Simulation summary

- orthorhombic antimony sulfide iodide (Pnma, #62): PET-OMAD-S+D3(BJ) (machine-learned potential) volume 26.3 Å^3/atom; vs measured: volume = 29.49 Å³/atom (diffraction)
- rhombohedral PbCdSeTe (R3m, #160): HSE06 theoretical direct band gap 1.256 eV
- rock-salt PbTe (Fm-3m): MS2 bulk elastic modulus 45 GPa; vs measured: bulk modulus = 41 GPa (rock-salt)
- CsCl-type potassium iodide: HSE06@PBE theoretical E_gap 4.20 eV; vs measured: KI (phase not stated): band gap = 6.31 eV (10 K)